{"compound": "tetragonal PtCu8", "space_group": "No. 139", "method": "DFT (PBEsol)", "density of states within about 0.2 eV of the Fermi energy [states/eV per atom]": 0.298}
{"compound": "(110)-oriented orthorhombic Mg2Sc3Ni2 surface", "space_group": "No. 65", "system": "3.6 Å slab", "method": "DFT (PBEsol)", "density of states within about 0.2 eV of the Fermi energy [states/eV per atom]": 1.357, "spin polarization P close to the Fermi level [%]": 13.14, "max. atomic spin moment ms [μB]": 0.735}
{"compound": "orthorhombic Rb2SbF5", "space_group": "No. 63", "method": "SevenNet-l3i5 (machine-learned potential)", "volume per atom [Å³ per atom]": 20.3}
{"compound": "monoclinic TaV2N", "space_group": "No. 12", "method": "DFT (PBEsol)", "density of states within about 0.2 eV of the Fermi energy [states/eV per atom]": 0.585, "avg. Fermi velocity vF [10⁵ m/s]": 3.255}
{"compound": "YScCu", "system": "(110) surface slab, roughly 12 angstroms thick, using the ordered phase's crystallographic axes", "method": "BLYP", "E_vac − EF [eV]": 2.01}
{"compound": "orthorhombic ordered Mg0.625Zn0.375Se", "space_group": "No. 35", "system": "bismuth-for-zinc substitution (Bi_Zn) (site 2 of 2), substituted fraction x = 1/6", "method": "revTPSS", "net spin magnetization integrated over the cell [μB]": 1, "max. atomic spin moment ms [μB]": 0.315}
{"compound": "tetragonal ordered CsSrAs0.5Sb0.5", "space_group": "No. 99", "system": "neutral cesium vacancy (V_Cs) (14-fold site), 24-site supercell", "method": "DFT (r2SCAN)", "net spin magnetization integrated over the cell [μB]": 0.949, "max. atomic spin moment ms [μB]": 0.128}
{"compound": "CoCl3", "system": "neutral chlorine vacancy (V_Cl) in a sheet, 32-site supercell", "method": "r2SCAN+rVV10", "remark": "doubtful: the cell isn't fully relaxed", "net spin magnetization integrated over the cell [μB]": 13, "max. atomic spin moment ms [μB]": 2.720}
{"compound": "SrAl2Te4", "system": "(100) surface slab, roughly 12 angstroms thick, using the ordered phase's crystallographic axes, outermost tellurium atoms replaced by selenium", "method": "HSEsol", "electron affinity χ [eV]": 3.27}
{"compound": "Z phase (NbCrN)", "system": "indium-for-chromium substitution (In_Cr), substituted fraction x = 1/8", "method": "PBEsol+DMFT", "highest long-lived on-site d-electron moment in the paramagnetic (PM) phase [μB]": 0.365, "largest instantaneous d-shell magnetic moment [μB]": 2.000}
{"compound": "Ti2Ta2C3", "space_group": "C2/m", "system": "(001) surface, 10.4 Å film", "method": "hybrid DFT (HSE06)", "calculated band gap [eV]": 0.00}
{"compound": "monoclinic ordered In0.125Ga0.875P0.125Sb0.875", "space_group": "No. 8", "system": "aluminum-for-gallium substitution (Al_Ga) (site 6 of 7), substituted fraction x = 1/14", "method": "hybrid DFT (HSE06)", "calculated max. energy gap near EF [eV]": 0.793, "calculated electronic gap between occupied and empty levels [eV]": 0.793}
{"compound": "(001)-oriented orthorhombic RbSb surface", "space_group": "No. 19", "system": "19.1 Å slab", "method": "DFT (r2SCAN)", "specific surface energy [J/m2]": 0.17}
{"compound": "NbNiGe", "space_group": "Pnma", "system": "(100) surface, 12.5 Å film", "method": "optB86b-vdW", "density of states within about 0.2 eV of the Fermi energy [states/eV per atom]": 0.864}
{"compound": "(001)-oriented rock salt SrS surface", "system": "14.9 Å slab", "experiment": "bulk SrS (Fm-3m): band gap 4.32 eV (an indirect gap, at an unstated temperature)", "method": "DFT (LDA)", "calculated band gap [eV]": 2.30}
{"compound": "CaLa2Cu4Si4", "space_group": "Immm", "system": "neutral Si vacancy (3-fold site), 33-atom cell", "method": "N12", "density of states within about 0.4 eV of the Fermi energy [states/eV per atom]": 0.480}
{"compound": "tetragonal Ti2FePt", "space_group": "No. 123", "system": "scandium-for-titanium substitution (Sc_Ti), substituted fraction x = 1/16", "method": "DFT (r2SCAN)", "energy of substitution [eV]": 0.06}
{"compound": "(010)-oriented orthorhombic Zr3S surface", "space_group": "No. 63", "system": "5.0 Å slab", "method": "DFT (PBEsol)", "E_vac − EF [eV]": 3.98}
{"compound": "hexagonal Ba5Al6", "space_group": "No. 187", "system": "rubidium-for-barium substitution (Rb_Ba) (5-fold site), substituted fraction x = 1/15", "method": "hybrid DFT (HSE06)", "density of states within about 0.4 eV of the Fermi energy [states/eV per atom]": 0.529}
{"compound": "(010)-oriented orthorhombic ZrMoGe surface", "space_group": "No. 62", "system": "3.5 Å slab", "method": "DFT (r2SCAN)", "density of states within about 0.2 eV of the Fermi energy [states/eV per atom]": 0.535}
{"compound": "orthorhombic Sr6Zn5Al", "space_group": "No. 65", "system": "barium-for-strontium substitution (Ba_Sr) (8-fold site), 8.33% Ba-doped", "method": "BEEF-vdW", "density of states within about 0.4 eV of the Fermi energy [states/eV per atom]": 0.730}
{"compound": "(010)-oriented monoclinic Ge3Se4 surface", "space_group": "No. 12", "system": "5.6 Å slab", "method": "DFT (r2SCAN)", "electron affinity χ [eV]": 4.49}
{"compound": "TiHg", "system": "(101) surface slab, thickness ≈ 14 Å, Pd substituted for the outermost Hg", "method": "HSE12", "calculated band gap [eV]": 0.00}
{"compound": "orthorhombic Ni2B", "space_group": "No. 62", "method": "optB86b-vdW", "density of states within about 0.4 eV of the Fermi energy [states/eV per atom]": 0.588}